First-principles data

formula & symmetry & system & theory & remark & result & experiment \\
\hline
GeSi₂ & Imma & - & GFN1-xTB (tight binding) & - & calculated smallest direct gap 0.655 eV & - \\
CaLa₂AgAl₃Ge₂ & Amm2 & - & AM05 & - & volume 22.0 Å³/atom & - \\
Ga₂B₄As₃Sb₃ & P3m1 & biaxially strained by +2% in the (0001) plane & GGA-PBEsol & without LO-TO splitting & highest zone-center phonon frequency 638 cm-1 & - \\
MoTiSiGe₃ & C2 & -2.25% biaxial (010) strain at constant perpendicular cell length & GGA-PBEsol & without LO-TO splitting & highest zone-center phonon frequency 394 cm-1 & - \\
NaBiSeTe & R3m & - & vdW-DF-C09 & - & mean electron effective mass 0.15 m_e & - \\
Pd₅ZnAs & P4/mmm & - & GGA-PBEsol & - & volume 15.0 Å³/atom & - \\
3R-WS2 & R3m & - & PET-OMAD-S+D3(BJ) (machine-learned potential) & without LO-TO splitting & highest zone-center phonon frequency 432 cm-1 & WS2 (P63/mmc): highest zone-centre phonon 438.3 cm⁻¹ (powder, 300 K, infrared reflectance) \\
CsScS₂O₈ & P3̄m1 & - & GGA-PBEsol & - & calculated band gap 4.22 eV & - \\
Rh₄NiAu & P4/mmm & - & MACE-MPA-0 (machine-learned potential) & - & bulk modulus 201 GPa & - \\
Rb2PdCdHgCl8 & Cm & - & r²SCAN & - & mean distance from Hg to its 2 nearest neighbours 2.366 Å; mean distance from Cd to its 2 nearest neighbours 2.428 Å & - \\
Cu₂VS₄ & P4̄2m & - & HSE06+D3(BJ) & - & formation energy -0.52 eV/atom & - \\
CdHgZn2Te4 & I-4 & - & DFT-LDA & - & volume 30.3 Å³/atom & - \\
ScMnCuPt & F4̄3m & - & GGA-PBEsol & - & elastic constant C12 132.0 GPa; elastic constant C44 64.42 GPa; largest spin moment on one atom 3.851 μB; Poisson's ratio (Hill average) 0.400 & - \\
TaPd & P4/nmm & [100] axis strained uniaxially by +1.6% & HISS & - & calculated band gap 0.00 eV & - \\
K₃AuSe₂ & R3̄c & - & MS-B86bl & - & volume 37.6 Å³/atom & volume 34.49 Å³/atom (diffraction) \\
TlCdFCl₂ & P2₁/m & - & DFT-LDA & - & mean electron effective mass 0.59 m_e & - \\
Co₂GaGe & Fm3̄m & - & HSEsol & - & density of states within about 0.2 eV of the Fermi level 0.247 states/eV per atom; spin polarisation near the Fermi level 3.00 %; shear modulus (Hill average) 61.26 GPa; Young's modulus (Hill average) 164.8 GPa; elastic constant C11 278.0 GPa; elastic constant C12 127.2 GPa & - \\
SrPdPt₂O₆ & Cmmm & - & SOGGA & - & lowest optical phonon at the zone centre (negative if imaginary) 102.9 cm⁻¹ & - \\
Zn₃HgS₃Te & Pmm2 & - & HSE & - & calculated smallest direct gap 1.140 eV & - \\
NiGe & P2₁3 & constrained to the NiSi lattice & PET-MAD-S 1.6 (machine-learned potential) & without LO-TO splitting & highest zone-center phonon frequency 326 cm-1 & - \\
TaV₂Mo₅ & I4/mmm & - & r²SCAN & without LO-TO splitting & highest zone-center phonon frequency 319 cm-1 & - \\
LaIBr₂ & Cmc2₁ & ε = +2% along [100], all other strain components zero & CHGNet 0.3.0+D3(BJ) (machine-learned potential) & doubtful: it relaxed to a cell whose proportions differ from the given one's by over 8% & lowest optical phonon at the zone centre (negative if imaginary) 30.68 cm⁻¹ & - \\
TaMo₂Mn & Immm & - & HISS & - & volume 14.9 Å³/atom & - \\
Ta3NbW2Mo2 & Pmm2 & - & HISS+SOC & - & calculated band gap 0.00 eV & - \\
Zr₆PdSi₂ & P6̄2m & - & GGA-PBEsol & - & lowest optical phonon at the zone centre (negative if imaginary) 109.4 cm⁻¹; resistivity from phonons at 300 K (in the basal plane) 113.4 μΩ cm; resistivity from phonons at 300 K (along c) 38.19 μΩ cm; electron-phonon coupling constant λ 0.570; electrons' mean free path at 300 K 2.439 nm & - \\
alpha-BeO & - & shear strain of +3.6% between the [112̄0] and [0001] directions & HSE06+BSE & - & binding energy of the lowest direct exciton 0.652 eV; energy of the lowest bright exciton 8.787 eV; refractive index at 589 nm with excitons 1.792 & unstrained BeO (hexagonal, P63mc): refractive index 1.719 (293 K); unstrained BeO (wurtzite, P63mc): exciton binding energy 175 meV \\
ScPt₂Ga & I4/mmm & - & GGA-PBEsol & - & bulk modulus 180 GPa & - \\
Ga₂Al₂PAs₃ & P3m1 & - & PET-MAD-S 1.6 (machine-learned potential) & - & mean lattice thermal conductivity at 300 K 31.48 W/(m K); lattice thermal conductivity across the c axis at 300 K 37.33 W/(m K); lattice thermal conductivity along the c axis at 300 K 19.78 W/(m K); mean lattice thermal conductivity at 300 K with a single isotope of each element 31.91 W/(m K) & - \\
CoSi2 & I4/mcm & at 4.5 GPa & r²SCAN & - & lowest optical phonon at the zone centre (negative if imaginary) 183.4 cm⁻¹ & - \\
V₅Fe₃ & Cmmm & - & PET-OMat-S (machine-learned potential) & - & bulk modulus 194 GPa & - \\
Cu2InGaSe4 & I-4 & - & r²SCAN & - & static dielectric constant 10.3 & - \\
TaNbPd3 & Cmcm & - & r²SCAN & - & formation energy -0.33 eV/atom & - \\